Computed values

PBEsol run on BaZrPd2Sb2 (P-3m1), +3% biaxial strain in the (0001) plane finished: density of states within about 0.2 eV of the Fermi level = 0.631 states/eV per atom, energy relative to the unstrained cell = 22.44 meV/atom, mean in-plane stress, positive in tension = 4.524 GPa
LDA run on CaPdAuGa2 (I-4m2), at 2.5 GPa finished: density of states within about 0.2 eV of the Fermi level = 0.459 states/eV per atom
r2SCAN run on tetragonal Ga2Sc4O (I4/mmm) (remark: doubtful: the average over energy may be far from the value at the Fermi level itself, and can even change the other way) finished: density of states within about 0.2 eV of the Fermi level = 0.409 states/eV per atom
LDA run on tetragonal SnNb2Ti (P42/mmc) finished: density of states within about 0.2 eV of the Fermi level = 1.591 states/eV per atom
PBEsol run on tetragonal Cu2Rh5Mn (I4/mmm), +0.8% equibiaxial strain in (100) finished: density of states within about 0.2 eV of the Fermi level = 0.991 states/eV per atom, spin polarisation near the Fermi level = 24.96 %, largest spin moment on one atom = 2.432 μB, energy relative to the unstrained cell = 1.789 meV/atom, mean in-plane stress, positive in tension = 2.674 GPa
LDA run on cubic CoMn2Cr (Fm-3m), +2.4% (110) biaxial strain, out-of-plane dimension fixed (remark: doubtful) finished: density of states within about 0.2 eV of the Fermi level = 0.522 states/eV per atom, mean Fermi velocity = 2.838 10⁵ m/s, spin polarisation near the Fermi level = 31.42 %, largest spin moment on one atom = 2.168 μB, magnetocrystalline anisotropy (positive for an easy axis) = -0.004 meV/atom, magnetocrystalline anisotropy per volume (positive for an easy axis) = -0.051 MJ/m³
LDA run on orthorhombic sodium iron trifluoride (Cmcm), +1% strain applied along the [010] axis finished: density of states within about 0.2 eV of the Fermi level = 0.714 states/eV per atom, spin polarisation near the Fermi level = -100 %, largest spin moment on one atom = 3.594 μB, energy relative to the unstrained cell = 0.079 meV/atom, uniaxial stress, positive in tension = 0.665 GPa; vs experimental value: unstrained NaFeF3 (Pnma): ordered moment 4.242 μB (for Fe, powder neutron diffraction)
TM run on Ta5Mn3 (P4/mmm), +0.75% uniaxial strain along [001] finished: density of states within about 0.2 eV of the Fermi level = 0.339 states/eV per atom